DFT results

| Formula | Space group | Case | experiment | Functional | Remark | Result |
|---|---|---|---|---|---|---|
| GeHf3O8 | R3m | - | - | HSE06@PBE | - | computed min. direct gap 6.088 eV |
| HfTa3NbC5 | I4mm | ε_biax = -1.5% in the (100) plane | - | SevenNet-l3i5 (machine-learned potential) | - | strain energy 9.114 meV atom⁻¹; average in-plane stress (tensile positive) -8.596 GPa |
| Cd6S3Se2Te | P3m1 | - | - | DFT (PBE) | - | E_form -0.58 eV atom⁻¹ |
| B2 CsBr | - | - | - | r²SCAN+D3(BJ) | - | average volume per atom 39.4 Å³/atom |
| InAlO3 | R3c | - | - | MACE-MPA-0 (machine-learned potential) | - | elastic tensor component C44 84.40 GPa |
| normal spinel Zn2SnO4 | - | - | - | hybrid DFT (HSE06) | - | computed band-gap energy 2.12 eV |
| Zn3SSe2 | I-4m2 | - | - | revPBE+D3(BJ) | - | average volume per atom 21.9 Å³/atom |
| cubic CsPbF3 | Pm-3m | uniaxial [001] strain of -1% | unstrained CsPbF3 (Pm-3m): volume = 21.77 Å³/atom (diffraction) | CHGNet 0.3.0+D3(BJ) (machine-learned potential) | - | average volume per atom 22.8 Å³/atom |
| ordered In0.5Al0.5Sb | R3m | ε_biax = +0.75% in the (0001) plane | - | DFT (PBEsol) | - | relative change in the (0001) interplanar spacing -0.441 % |
| zinc-blende GaP | F-43m | - | smallest direct gap = 2.78 eV (298 K, at zone centre) | WC | - | computed min. direct gap 1.453 eV |
| NbW3Se8 | Imm2 | under 2 GPa pressure | - | PBE+D3(BJ) | doubtful | average DOS within approximately ±0.4 eV of the Fermi level 0.263 states/eV per atom |
| ordered PbZr0.5Ti0.5O3 | Cm | - | - | DFT (PBE) | - | lattice parameter a 6.057 angstrom; cell parameter along the b axis 5.851 angstrom; unit cell dimension c 8.012 angstrom; density ρ 7.597 g/cm³; mean NN distance 2.026 angstrom; cell angle beta (conventional cell) 90.13 degrees |
| WCrP2I2 | P-6m2 | - | - | rev-vdW-DF2 | - | density ρ 7.638 g/cm³; mean NN distance 2.565 angstrom; lattice parameter a 3.353 angstrom; unit cell dimension c 12.31 angstrom; ⟨d⟩ from the Cr site to its 6 NNs 2.306 angstrom |
| SnSi6C7 | R3m | ε_biax = +2% in the (0001) plane | - | DFT (r2SCAN) | - | average volume per atom 11.5 Å³/atom |
| Hf2ZrS3Se3 | - | ultrathin sheet, uniaxial strain of +2% parallel to the shortest primitive vector, no Poisson relaxation | - | HSE06@PBE | - | computed band-gap energy 1.70 eV |
| Pt3Cu | Pmmm | uniaxial [001] strain of +1.2% | - | MEAM (force field) | - | average volume per atom 14.4 Å³/atom |
| ordered W0.125Mo0.875N | Cm | under 6 GPa pressure | - | DFT (PBE) | - | average volume per atom 9.9 Å³/atom |
| Hg6S5Se | P-4m2 | - | - | PBE+D3(BJ) | - | E_form -0.22 eV atom⁻¹ |
| RuGe | P63/mmc | started as NiAs type | - | DFT (PBE) | doubtful | mean magnitude of the group velocity on the Fermi surface 1.910 10⁵ m/s |
| YGaN2 | P4/mmm | - | - | DFT (PBE) | - | wavenumber of the lowest-lying optical phonon at the Brillouin zone centre (negative if imaginary) -258.0 cm^-1 |
| SnO | Pmn21 | (010)-plane biaxial strain: -3%, cell clamped out of plane | - | DFT-LDA | - | directionally averaged hole effective mass (harmonic mean) 0.811 m_e; strain energy 10.06 meV atom⁻¹; average in-plane stress (tensile positive) -3.309 GPa |
| Sr2NbTiO6 | I4/m | - | - | DFT (PBEsol) | - | average DOS within approximately ±0.2 eV of the Fermi level 0.209 states/eV per atom |
| ordered Hf0.5Zr0.5WNb | Imm2 | - | - | DFT (PBE) | - | average volume per atom 19.3 Å³/atom |
| TaReS2Se2 | P3m1 | - | - | DFT-LDA | - | average volume per atom 18.4 Å³/atom |